At the r²SCAN level, the Ti₃VC₂N₂(010) surface [No. 8] (7.4 Å film) shows a density of states N(E) averaged over approximately EF ± 0.2 eV of 0.439 states/eV per atom.
According to r²SCAN, the ZrTaAlC(101̄0) surface [No. 186] (5.5 Å film) has a density of states N(E) averaged over approximately EF ± 0.2 eV of 0.603 states/eV per atom.
At the HISS level, a film with its surfaces parallel to the (001) planes of Rh₄Pd (about 14 Å thick ({110} on the underlying cubic axes), with Ir for the outermost Rh) shows a density of states N(E) averaged over approximately EF ± 0.2 eV of 0.876 states/eV per atom.
According to GGA-PBEsol, the Ti₂TaSb(110) surface [No. 123] (9.7 Å film) has a density of states N(E) averaged over approximately EF ± 0.2 eV of 0.901 states/eV per atom.
At the r2SCAN+SOC level, the Sc₅ZrP₆(010) surface [No. 12] (5.6 Å film) shows a density of states N(E) averaged over approximately EF ± 0.2 eV of 0.460 states/eV per atom.
According to WC, the NbW₈(100) surface [No. 139] (19.0 Å film) has a density of states N(E) averaged over approximately EF ± 0.2 eV of 0.594 states/eV per atom.
According to r²SCAN, the (101) surface of Mg2Sc2Ir4B [I4/mmm] (9.4 Å film) has a density of states N(E) averaged over approximately EF ± 0.2 eV of 0.372 states/eV per atom.
At the r²SCAN level, the (100) surface of Ta2NbW5 [I4/mmm] (6.8 Å film) shows a density of states N(E) averaged over approximately EF ± 0.2 eV of 0.865 states/eV per atom.
At the WC level, a film with its surfaces parallel to the (100) planes of Zr₂Sn (about 8 Å thick, with Pb for the outermost Sn) shows a density of states N(E) averaged over approximately EF ± 0.2 eV of 1.290 states/eV per atom.
According to HSE, Au₃Cu₂ [No. 71] has a density of states N(E) averaged over approximately EF ± 0.2 eV of 0.237 states/eV per atom.
According to WC, the VNi(101) surface [No. 129] (10.3 Å film) has a density of states N(E) averaged over approximately EF ± 0.2 eV of 1.165 states/eV per atom.
According to rMS-RPBEl, the Fe(111) surface [No. 225] (11.8 Å film) has a density of states N(E) averaged over approximately EF ± 0.2 eV of 1.113 states/eV per atom, a spin polarization near the Fermi level of -70.60 % and a largest local spin magnetic moment μ_spin of 2.892 μB.
According to HSEsol, the Fe₂Co₂PtNi(101̄0) surface [No. 164] (7.0 Å film) (remark: doubtful: the cells may differ in a second way, such as a distortion that only some of them made, so their differences needn't come from the stated change) has a density of states N(E) averaged over approximately EF ± 0.2 eV of 0.395 states/eV per atom, a spin polarization near the Fermi level of -30.62 % and a largest local spin magnetic moment μ_spin of 3.393 μB.
According to PBEsol+SOC, D03 Fe₃Ge has a density of states N(E) averaged over approximately EF ± 0.2 eV of 0.867 states/eV per atom, a largest local spin magnetic moment μ_spin of 2.539 μB and a largest single-atom μ_orb (magnitude) of 0.050 μB. When Fe3Ge (Pm-3m) is measured, the ordered moment is 2.2 μB (for Fe, magnetization and Mossbauer spectroscopy).
At the optB88-vdW level, the Ti₂PtAgAl₂(112̄0) surface [No. 187] (6.6 Å film) shows a density of states N(E) averaged over approximately EF ± 0.2 eV of 1.024 states/eV per atom.
According to GGA-PBEsol, the (100) surface of AgCuTl2Cl6 [I4/mmm] (13.7 Å film) has a density of states N(E) averaged over approximately EF ± 0.2 eV of 0.232 states/eV per atom.